{"compound": "PtRu₃", "space_group": "Pm3̄m", "method": "rSCAN", "DOS within ~0.2 eV of EF [states/eV per atom]": 0.981, "average vF [10⁵ m/s]": 6.236}
{"compound": "NbHfO₄", "space_group": "P4̄m2", "method": "RPBE", "DOS within ~0.2 eV of EF [states/eV per atom]": 0.675}
{"compound": "NbAlSe₂Te₂", "space_group": "P6̄m2", "method": "rev-vdW-DF2", "DOS within ~0.2 eV of EF [states/eV per atom]": 1.134}
{"compound": "NiO", "space_group": "P42/mnm", "measured": "NiO (rocksalt (cubic), antiferromagnetic, Fm-3m): ordered moment 1.77 μB (for Ni)", "method": "PBE", "DOS within ~0.2 eV of EF [states/eV per atom]": 0.921, "near-EF spin polarization [%]": -54.22, "maximum atom-resolved spin moment [Bohr magnetons]": 1.429}
{"compound": "TlBi", "space_group": "Pm-3m", "method": "PBEsol+SOC", "DOS within ~0.2 eV of EF [states/eV per atom]": 0.625}
{"compound": "WNbS₂Se₂", "system": "atomically thin sheet, isotropic in-plane strain of +4.5%", "method": "PBEsol", "DOS within ~0.2 eV of EF [states/eV per atom]": 0.441, "total energy per atom referenced to zero strain [meV/atom]": 53.94, "mean normal membrane stress (tension positive) [N/m]": 5.715}
{"compound": "cubic Laves phase LuAl2", "space_group": "Fd-3m", "system": "on the lattice of ScAl2", "method": "WC", "DOS within ~0.2 eV of EF [states/eV per atom]": 0.616}
{"compound": "WS2", "system": "sheet", "method": "PBE", "DOS within ~0.2 eV of EF [states/eV per atom]": 0.403, "average in-plane Young's modulus Y2D [N/m]": 101.6}
{"compound": "TaTiN2", "space_group": "P4/mmm", "method": "revPBE", "DOS within ~0.2 eV of EF [states/eV per atom]": 0.444, "average vF [10⁵ m/s]": 8.396}
{"compound": "Mn2SeTe", "space_group": "P-6m2", "method": "PBE", "remark": "doubtful", "DOS within ~0.2 eV of EF [states/eV per atom]": 0.088}
{"compound": "NbTaAsP", "space_group": "Imm2", "system": "(010)-plane biaxial strain: -3.6%", "method": "LDA (VWN)", "DOS within ~0.2 eV of EF [states/eV per atom]": 0.158, "average vF [10⁵ m/s]": 3.749}
{"compound": "Ti₃HfC₂N₂", "space_group": "Pmm2", "system": "-3% axial strain in the [010] direction", "method": "PBEsol", "DOS within ~0.2 eV of EF [states/eV per atom]": 0.257, "total energy per atom referenced to zero strain [meV/atom]": 18.78, "axial stress under uniaxial loading (tensile positive) [GPa]": -20.23}